First-principles data

formula & symmetry & system & method & atomic volume [A^3/atom] & experimental value \\
\hline
rhombohedral Ca$_4$As$_2$HBr & R-3m & R-3m order with 40% unlike pairs & PET-OMat-S (machine-learned potential) & 25.8 & - \\
monoclinic C$_3$H$_6$NSb & C2/c & at 3 GPa & HSE06+D3(BJ) & 9.8 & C3H6NSb (C2/c) at ambient pressure: volume = 12.48 Å³/atom (173 K, diffraction) \\
orthorhombic LaPdInGa$_2$ & Imm2 & +1.5% biaxial strain in the (100) plane & DFT-PBEsol & 21.4 & - \\
Ta6Mo & I4/mmm & -4.5% biaxial strain in the (110) plane & DFT (r2SCAN) & 17.0 & - \\
monoclinic ordered HgS$_{0.75}$Te$_{0.25}$ & Pm & - & vdW-DF3-opt2 & 28.5 & - \\
tetragonal ReRu$_2$Sb & I4/mmm & - & HISS & 15.1 & - \\
monoclinic CuBr$_2$ & C2/m & - & rev-vdW-DF2 & 24.9 & volume = 25.58 Å³/atom (293 K, diffraction) \\
monoclinic Ba$_3$MoS$_6$ & C2/m & - & PET-MAD-S 1.6 (machine-learned potential) & 28.2 & - \\